Calculated properties

At the PBE level, Co6NbHfTa2Ge2 (P3m1, No. 156) shows a density of states within about 0.4 eV of the Fermi level of 1.112 states/eV per atom.

At the PBEsol level, In6SbAs5 (P3m1, No. 156) (under uniaxial strain of -3% in the [0001] direction, other dimensions fixed) shows an energy relative to the unstrained cell of 8.835 meV/atom and a uniaxial stress, positive in tension of -3.091 GPa.

According to PET-MAD-S 1.6 (machine-learned potential), BaCdF4 (R-3m) (remark: without LO-TO splitting) has a highest zone-center phonon of 343 cm⁻¹.

At the PBEsol level, Ag5As (R32, No. 155) (+1.6% (0001) biaxial strain, out-of-plane dimension fixed) shows a mean distance to the nearest neighbour of 2.870 Å, a shortest distance from As to its first shell of neighbours of 2.878 Å and a longest distance from As to its first shell of neighbours of 2.952 Å.

At the HSEsol level, TiZrHf2O8 (I-42m, No. 121) (+1.6% strain applied along the [100] axis) shows a calculated band gap of 4.92 eV.

According to GFN1-xTB (tight binding), Al3PAs2 (P3m1) (on the lattice of Ga3PAs2) has a bulk modulus of 42 GPa.

At the PBE level, Nb (Fm-3m, No. 225) shows a volume of 18.7 Å³ per atom. Measurements on Nb (Im-3m) find a volume of 17.98 Å³/atom (diffraction).

At the PBEsol level, SnCoAg2 (Pm, No. 6) (AFM, alternating (010) planes) shows a volume of 16.4 Å³ per atom.

At the PBEsol level, Mg4SSeTe2 (P3m1) shows a volume of 28.6 Å³ per atom.

According to PBE, Al2GaAsSb2 (P3m1, No. 156) (remark: doubtful: the gap is so narrow that the bands may be crossed or inverted) has a calculated band gap of 0.06 eV.

According to PET-MAD-S 1.6 (machine-learned potential), cubic HfO2 (remark: without LO-TO splitting) has a highest zone-center phonon of 599 cm⁻¹. Measurements on HfO2 (monoclinic, P21/c) find a highest zone-centre phonon of 774 cm⁻¹ (highest Raman-active mode, Raman spectroscopy).

According to PET-OMAD-S+D3(BJ) (machine-learned potential), InBNP (P3m1, No. 156) has a lowest optical phonon at the zone centre (negative if imaginary) of -29.45 cm⁻¹.

At the LDA (VWN)+SOC level, a sheet of SnPtSe4 shows a calculated band gap of 0.79 eV.

According to MACE-MPA-0 (machine-learned potential), Ru2Ni (I4/mmm, No. 139) has a formation energy of 0.14 eV per atom.

According to r²SCAN, Ga4PAsSb2 (Pm, No. 6) (+2.4% strain applied along the [100] axis) has an energy relative to the unstrained cell of 3.392 meV/atom and a uniaxial stress, positive in tension of 1.900 GPa.

According to PBEsol, Hf2AgSb3 (P-4m2, No. 115) (remark: without LO-TO splitting) has a highest zone-center phonon of 177 cm⁻¹.

At the PBE level, a 2D sheet of TiCl3 shows a lattice constant a of 6.096 Å, a mean distance to the nearest neighbour of 2.427 Å and a height between the outermost atoms of 2.811 Å.

According to r²SCAN, In3PBi2 (P3m1, No. 156) has a volume of 34.0 Å³ per atom.

At the rSCAN level, FeCo (Pm-3m, No. 221) (-2% strain applied along the [111] axis) shows a magnetic moment of 2.40 μB per atom. Experiment gives unstrained FeCo (Pm-3m) a saturation moment per atom of 2.4 μB (nearly complete atomic order).

At the GW (G₀W₀@PBE) level, C3Si (P3m1, No. 156) shows a calculated band gap of 2.01 eV.

According to r²SCAN, PbAg2O2 (C2/c, No. 15) (ε_biax = -3% in the (001) plane) has an energy relative to the unstrained cell of 5.152 meV/atom and a mean in-plane stress, positive in tension of -1.456 GPa.

At the WC level, L10 PtCo (P4/mmm, No. 123) shows a magnetic moment of 1.13 μB per atom. Experiment gives PtCo (P4/mmm) a net moment of 1.2 μB/atom.

At the RPBE level, CdZnMg2O4 (P-4m2, No. 115) (+2% strain applied along the [110] axis) shows a volume of 13.8 Å³ per atom.

According to EAM (force field), hcp Ta (P63/mmc) (remark: doubtful: it relaxed to a cell whose proportions differ from the given one's by over 8%) has a volume of 18.6 Å³ per atom. Experimentally, Ta (P-421m) has a volume of 18.34 Å³/atom (diffraction).

At the r²SCAN level, Si2CGe (Cm) shows a density of states within about 0.4 eV of the Fermi level of 0.106 states/eV per atom.

At the rev-vdW-DF2 level, SnZnO2 (P4/nmm, No. 129) (P = 16 GPa) shows a calculated smallest direct gap of 0.762 eV.

At the PET-MAD-S 1.6 (machine-learned potential) level, Ti3Hf2C5 (R-3m, No. 166) (+1% (0001) biaxial strain, out-of-plane dimension fixed) shows an energy relative to the unstrained cell of 3.957 meV/atom and a mean in-plane stress, positive in tension of 5.588 GPa.

At the rVV10 level, GaIn2K (F-43m, No. 216) shows a formation energy of -0.05 eV per atom.

According to SevenNet-l3i5 (machine-learned potential), B20 NiSi (P213) has a lowest optical phonon at the zone centre (negative if imaginary) of 119.1 cm⁻¹.

At the PBE level, AlScCu2O4 (C2/m, No. 12) shows a lowest optical phonon at the zone centre (negative if imaginary) of 92.71 cm⁻¹ and a mean electronic relative permittivity of 5.794.

According to r²SCAN, SnGe (Imm2, No. 44) (ε_biax = +2% in the (010) plane) (remark: doubtful) has a density of states within about 0.2 eV of the Fermi level of 0.092 states/eV per atom.

According to PBEsol, wurtzite InSb (ε_biax = +2% in the (0001) plane) has a volume of 35.5 Å³ per atom. Measurements on unstrained InSb (F-43m) find a volume of 33.85 Å³/atom (diffraction).